We ran HSE06 on SiSn [C2] and found that its closest contact distance among atoms other than hydrogen is 2.388 angstrom.

We ran AM05 on orthorhombic FeSn$_2$ [Fmmm] and found that its density of electronic states g(E) within roughly 0.4 eV on either side of the Fermi level is 0.571 states/eV per atom and its maximum local spin moment is 1.653 Bohr magnetons. Experimentally, FeSn2 (I4/mcm) has an ordered moment of 1.7 μB (for Fe, 5 K, magnetic structure in MAGNDATA).

When Mg$_\text{Li}^{0}$ (site 1 of 2) in monoclinic Li$_2$MgRuO$_4$ [P2/m] (supercell size: 32 atoms, reference: pure elements) is calculated with HSE06 (remark: doubtful: it includes the strain energy of another functional's geometry), the formation enthalpy is -0.9 eV.

When monoclinic CaMg$_3$C$_6$ [Pm] is calculated with HSE06, the cell volume per atom is 14 Å³/atom.

We ran HSE06 on Co$_\text{Cu}$ in cubic PdCu$_4$Sb [F-43m] (on 1 of 16 sublattice sites) (remark: doubtful: the cell isn't fully relaxed) and found that its energy of substitution is 0.1 eV.

When a (110) slab of tetragonal VAu$_3$ [P4/nmm] (4.4-Å-thick slab) is calculated with HSE06, the calculated bandgap is 0.0 eV.

We ran HISS on the (110) surface of Rb3RhH6 [Fm-3m] (6.1 Å film) and found that its E$_{vac}$ − E$_{VBM}$ is 4.6 eV.

We ran PET-OMAD-S (machine-learned potential) on Nb2V3Ru [Cmmm] and found that its cell volume per atom is 14 Å³/atom.